{"compound": "Mn-Fe-Co compound Mn3FeCo4", "space_group": "Pmmm, #47", "method": "MEAM (force field)", "lowest zone-center optical phonon frequency (negative if imaginary) [cm-1]": 18.57}
{"compound": "TiVCu", "space_group": "Cmmm", "method": "r2SCAN", "electronic density of states near the Fermi level (within about 0.2 eV) [states/eV per atom]": 0.993}
{"compound": "strontium iridium rhodium oxide (SrIrRhO6)", "space_group": "P-31m, #162", "method": "MACE-MPA-0 (machine-learned potential)", "average volume per atom [Å^3/atom]": 14.5}
{"compound": "ordered Sr0.5Ca0.5AuPb", "space_group": "P-3m1, #164", "method": "PET-OMat-S (machine-learned potential)", "remark": "without LO-TO splitting", "highest phonon wavenumber at q = 0 (without LO–TO splitting) [cm-1]": 172}
{"compound": "sodium yttrium lanthanum oxide (Na2YLaO4)", "space_group": "P2/m, #10", "method": "optB88-vdW", "effective mass of electrons [m_0]": 0.48}
{"compound": "Nb-Ru-Ir compound Nb3Ru5Ir4", "space_group": "Pmmm, #47", "method": "optB86b-vdW", "formation energy from the elements [eV atom⁻¹]": -0.37}
{"compound": "H3O4P", "space_group": "Cm, #8", "system": "pressure: 1 GPa", "method": "mTASK", "remark": "doubtful", "orientationally averaged effective hole mass (harmonic average) [m_0]": 3.532}
{"compound": "Ta-W compound Ta4W", "space_group": "I4/m, #87", "method": "GAM", "electronic density of states near the Fermi level (within about 0.2 eV) [states/eV per atom]": 1.004}
{"compound": "C3GeSi8", "space_group": "P3m1, #156", "method": "HSE06", "calculated E_g [eV]": 0.00}
{"compound": "Mg2HgZnS4", "space_group": "I-42m", "system": "+1.5% shear strain between [100] and [001]", "method": "PBEsol", "orientationally averaged effective hole mass (harmonic average) [m_0]": 0.434, "E_strain [meV per atom]": 0.453, "shear stress [GPa]": 0.434}
{"compound": "Sc-Pt-Co-Ga compound Sc2PtCoGa4", "space_group": "Amm2, #38", "method": "r2SCAN", "calculated density [g/cm^3]": 7.998, "mean nearest-neighbor separation [Å]": 2.528, "a-axis lattice constant [Å]": 6.560, "unit-cell parameter b [Å]": 4.106, "lattice parameter c [Å]": 9.601, "mean distance d_avg of the 9 nearest atoms from the Pt site [Å]": 2.657}
{"compound": "Mn-Co-Ni compound Mn4Co3Ni", "space_group": "Amm2, #38", "method": "PBEsol", "remark": "without LO-TO splitting", "highest phonon wavenumber at q = 0 (without LO–TO splitting) [cm-1]": 347}
{"compound": "FeCoPt4", "space_group": "P21/m", "method": "PET-OMat-S (machine-learned potential)", "K_0 [GPa]": 116}
{"compound": "CaSeO3", "space_group": "P21/c", "system": "+0.75% biaxial strain in the (010) plane", "method": "r2SCAN", "maximum first-shell bond length around oxygen [Å]": 1.725, "strain along the (010) plane normal [%]": -0.325}
{"compound": "orthorhombic NiSiTi", "system": "-1% [100] uniaxial strain", "method": "r2SCAN", "electronic density of states near the Fermi level (within about 0.4 eV) [states/eV per atom]": 0.480, "E_strain [meV per atom]": 1.094, "uniaxial stress σ (positive in tension) [GPa]": -2.520}
{"compound": "Sc-Rh-Co-Hg compound Sc4RhCo2Hg", "space_group": "R-3m, #166", "system": "+1.2% (0001) biaxial strain", "method": "PBEsol+DMFT", "calculated E_g [eV]": 0.00}
{"compound": "In3GaPAs3", "space_group": "P3m1", "system": "+1.5% biaxial strain in the (0001) plane, other dimensions held", "method": "PBE0", "calculated minimum direct energy gap [eV]": 1.038}
{"compound": "W-Ru compound W3Ru2", "space_group": "R-3m, #166", "method": "MACE-MPA-0 (machine-learned potential)", "remark": "doubtful: the cell is unstable against strain in DFT", "elastic stiffness constant C11 [GPa]": 317.3, "elastic stiffness constant C12 [GPa]": 258.4, "elastic stiffness constant C13 [GPa]": 202.4, "elastic stiffness constant C33 [GPa]": 418.4, "elastic stiffness constant C44 [GPa]": -110.5}
{"compound": "cubic Laves phase Co2Zr", "system": "+1% (001) biaxial strain", "method": "MACE-MPA-0 (machine-learned potential)", "average volume per atom [Å^3/atom]": 14.0, "lab value": "unstrained Co2Zr (Fd-3m): volume 13.89 Å³/atom (diffraction)"}
{"compound": "Ir-Mg-In compound IrMgIn3", "space_group": "Pm-3m, #221", "method": "PET-OMat-S (machine-learned potential)", "remark": "without LO-TO splitting", "highest phonon wavenumber at q = 0 (without LO–TO splitting) [cm-1]": 229}
{"compound": "Nb-Ag-Zn compound NbAg5Zn4", "space_group": "P4/mmm, #123", "method": "PET-OMat-S (machine-learned potential)", "formation energy from the elements [eV atom⁻¹]": 0.01}
{"compound": "CsKO8BrCl", "space_group": "R3m", "method": "HSE06", "calculated minimum direct energy gap [eV]": 5.857, "median optical transition energy E_med [eV]": 13.99}
{"compound": "CTe2", "space_group": "Pbcn, #60", "method": "PET-OMAD-S+D3(BJ) (machine-learned potential)", "average volume per atom [Å^3/atom]": 24.7}
{"compound": "molybdenum manganese iridium germanide (MoMnIrGe)", "space_group": "F-43m, #216", "system": "-1% [001] uniaxial strain", "method": "PBEsol", "remark": "doubtful", "net spin moment [Bohr magnetons per atom]": 0.53}